With r2SCAN+U shifted to the HSE06 gap, we obtain for CsBaCrO4 [P2_1/m, #11] a computed onset above band gap of 0.34 eV, an onset of direct absorption at 10 per μm of 5.11 eV, a direct absorption at 589 nm of 0.00 per μm and an efficiency of an ideal solar cell 0.5 μm thick by direct absorption of 3.8 %.
With r²SCAN, we obtain for SiO2 [Fd-3m, #227] a field gradient Vzz (Si) of 0.00 ×10²¹ V/m², a field gradient Vzz (O) of 10.2 ×10²¹ V/m², a field gradient's asymmetry (O) of 0.00, a quadrupole coupling size (O) of 6.30 MHz and a highest NQR line (O) of 1.89 MHz. In experiments on SiO2 (P41212), the field gradient asymmetry is 0.125 (for O) and the quadrupole coupling is 5.3 MHz (for O, for ¹⁷O).
Calculations on Cs2NaTlCl4 [P2/m] with r2SCAN + spin-orbit coupling yield a valence spin splitting of 0.00 meV, a valence spin splitting coefficient α of 0.00 eV Å, a conduction spin splitting of 0.00 meV and a conduction spin splitting coefficient α of 0.00 eV Å.
Calculations on Sc2RuAg [P4/mmm, #123] with r²SCAN yield an elastic constant (C11) of 203 GPa, an elastic constant (C12) of 65.9 GPa, an elastic constant (C13) of 80.5 GPa, an elastic constant (C33) of 123 GPa, an elastic constant (C44) of 48.4 GPa and an elastic constant (C66) of 35.7 GPa.
With r2SCAN+rVV10, we obtain for C12H10Cl2N2O6 [P-1] an elastic constant (C11) of 64.1 GPa, an elastic constant (C12) of 22.5 GPa, an elastic constant (C13) of 24.5 GPa, an elastic constant (C22) of 37.7 GPa, an elastic constant (C23) of 13.0 GPa and an elastic constant (C33) of 27.2 GPa.
With r²SCAN, we obtain for LaIrZn11 [C2/m, #12] an interband ε2 (3 eV) of 15 and an interband ε2 (5 eV) of 7.3.
With r²SCAN, we obtain for Ca3Ni2Pd7 [R-3m, #166] a bulk modulus of 111 GPa.
With r²SCAN, we obtain for Mn3Ge [Pmmn, #59] a unscreened plasma energy of free electrons of 3.21 eV, a least unscreened plasma energy over polarisations of 2.72 eV, a lowest plasmon of 17.62 eV, a sunlight absorbed by an opaque piece of 47 %, a daylight through a 10 nm film of 24 % and a width of hyperbolic range of 0.00 eV.
With r²SCAN, we obtain for BeInF3 [Pnma] an electron mass (along a) of 0.41 m_e, an electron mass (along c) of 0.43 m_e and an electron mass (along b) of 1.4 m_e.
With r2SCAN+rVV10, we obtain for Sr8Sb5Br [I-4] a volume of 35.0 Å³/atom.
With HSE06, we obtain for Cr4O3F9 [P1] a sizes of the largest moments within atomic spheres (Cr) of 2.38 μB and a sizes of the largest moments within atomic spheres (O) of 0.48 μB.
With r²SCAN, we obtain for Ti4VZn [C2/m, #12] a mean spins with what they induce (V) of 3.45 μB.
Calculations on C8H5BF3IO4 [P-1, #2] with r2SCAN+rVV10 yield a volume of 11.3 Å³/atom. In the lab, it shows a volume of 12.29 Å³/atom (298 K, diffraction).
With r²SCAN, we obtain for Fe3Ni4Pd [Pmma, #51] a mean Bader charge (Fe) of 0.42 e, a mean Bader charge (Ni) of -0.18 e and a mean Bader charge (Pd) of -0.53 e.
Calculations on inverse Heusler Mn2RhGa with r²SCAN yield an electrons per atom (filled shells, Mn 3d) of 5.6, a band centre from the Fermi level (filled shells, Mn 3d) of -3.26 eV, an electrons per atom (filled shells, Rh 4d) of 8.5, a band centre from the Fermi level (filled shells, Rh 4d) of -2.88 eV, an electrons per atom (filled shells, Ga 4s) of 1.3 and a band centre from the Fermi level (filled shells, Ga 4s) of -7.46 eV.
With r2SCAN+rVV10, we obtain for FrPd2Cl8 [P2/m, #10] a mean Bader charge (Fr) of 0.90 e, a mean Bader charge (Pd) of 0.97 e and a mean Bader charge (Cl) of -0.36 e.
Calculations on Tl2NbI4Br2 [C2/m, #12] with r2SCAN+rVV10 yield an electron effective mass of 1.50 m_e.
Calculations on CaCuSi [I4_1md, #109] with r²SCAN yield a unscreened plasma energy of free electrons of 4.68 eV, a least unscreened plasma energy over polarisations of 4.48 eV, a lowest plasmon of 3.47 eV, a width of clear window above plasmon of 0.00 eV, a plasmonic quality −ε1/ε2 at 633 nm of 0.49 and a sunlight absorbed by an opaque piece of 43 %.
With r2SCAN+rVV10, we obtain for ordered LaAs0.5P0.5 [R-3m, #166] a nearest neighbours (La–P) of 3.04 Å and a nearest neighbours (La–As) of 3.08 Å.
Calculations on Ca2CrN3 [P-1, #2] with HSE06 yield a computed least direct gap of 2.14 eV and a computed band gap with spin-orbit coupling of 2.04 eV.
With r²SCAN, we obtain for MoPt14Zn [P4/mmm, #123] a states at the Fermi level per eV per atom of its element (Mo 4d) of 1.13, a states at the Fermi level per eV per atom of its element (Pt 5d) of 0.99 and a states at the Fermi level per eV per atom of its element (Zn 3d) of 0.012.
With r²SCAN, we obtain for SrMg3Ir [Pm-3m] a formation energy of -0.25 eV/atom.
With r²SCAN, we obtain for Y2ScN3 [P-3m1] a shear modulus of 134 GPa, a Young's modulus of 322 GPa, a Poisson ratio of 0.20, a density of 5.41 g/cm³, a hydrostatic bulk modulus of 181 GPa and a universal anisotropy index of 0.03.
With r2SCAN+rVV10, we obtain for Ta2PdSe4S2 [C2/m, #12] an elastic constant (C44) of 17.7 GPa, an elastic constant (C55) of 15.6 GPa, an elastic constant (C66) of 11.3 GPa, an elastic constant (C15) of 5.1 GPa, an elastic constant (C25) of 1.4 GPa and an elastic constant (C35) of 12.9 GPa.
Calculations on AgCoSe2 [C2/m, #12] with r²SCAN yield a colour CIELAB (L*) of 73, a colour CIELAB (a*) of -3, a colour CIELAB (b*) of 8 and a colour CIELAB (C*) of 9.
With r²SCAN, we obtain for PtHg4 [Im-3m] a mean Bader basin volume (Pt) of 19.9 Å³ and a mean Bader basin volume (Hg) of 26.0 Å³.
With r2SCAN+U, we obtain for KNiInF6 [P-31c, #163] a field gradient Vzz (K) of -1.21 ×10²¹ V/m², a field gradient's asymmetry (K) of 0.00, a quadrupole coupling size (K) of 1.76 MHz, a highest NQR line (K) of 0.882 MHz, a field gradient Vzz (In) of 4.63 ×10²¹ V/m² and a field gradient's asymmetry (In) of 0.00.
With r2SCAN+rVV10, we obtain for C6H4MoN6O8Zn2 [I-42m, #121] an electron density of states mass of 7.9 m_e, an effective density of conduction states at 300 K of 5.6e+20 per cm³, a distance to the next conduction band of 0.05 eV, a hole mass of 27 m_e, a hole density of states mass of 12 m_e and an effective density of valence states at 300 K of 9.8e+20 per cm³.
With r²SCAN, we obtain for TiTaNb6 [Amm2] a resistivity times mean free path along worst axis of 7.73 ×10⁻¹⁶ Ω m² and a spin polarisation of current of 8 %.
Calculations on alpha-Gd2NCl3 with r²SCAN yield an energy above hull of 0.0 meV/atom, a cohesive energy of 5.21 eV/atom and a density of 5.34 g/cm³.
Calculations on ZrCrZn11 [C2/m, #12] with r²SCAN yield a nearest neighbours (Zn–Zn) of 2.52 Å, a nearest neighbours (Cr–Zn) of 2.56 Å and a nearest neighbours (Zr–Zn) of 3.03 Å.
With r²SCAN, we obtain for Zr5Al11 [P4mm] a resistivity times mean free path along worst axis of 68.4 ×10⁻¹⁶ Ω m².